Calculated properties

Calculations on GeO in Pmn21 with rev-vdW-DF2 yield a calculated E_gap of 1.2 eV.

With LDA (VWN)+SOC, we obtain for TiGe in F-43m (in the unit cell of PbGe) a calculated E_gap of 0.3 eV.

Calculations on V2F in Fmmm (in the unit cell of Ta2F) with GGA-PBE yield a calculated E_gap of 0.0 eV.

With GGA-PBEsol, we obtain for Ga2AlN3 in P3m1 a calculated E_gap of 2.3 eV. Measurements on Ga2AlN3 (alloy, P63mc) find a band gap of 4.09 eV (film, photoluminescence peak).